crystal  symmetry  observed  theory  remark  bulk modulus B [GPa]
B1 ZnO  -  bulk modulus = 194 GPa (powder, 300 K, high-pressure X-ray diffraction)  rigid-ion Morse (force field)  -  191
Si-III  -  bulk modulus = 117 GPa (Si-III (bc8), pressure derivative fixed at 5, compression)  vdW-DF2  -  67
SrFeNO₂  P4/mmm  -  PET-OMat-S (machine-learned potential)  -  103
BaSnO₂  P4mm  -  optB88-vdW  -  53
Sb2Ti2O7  Fd-3m  -  SevenNet-0 (machine-learned potential)  -  167
NiWF₆  R3̄  -  PBE  doubtful  54
NiAu7  Fm-3m  -  r²SCAN  -  160
2H-WSe₂  -  bulk modulus = 72 GPa  optB88-vdW  -  47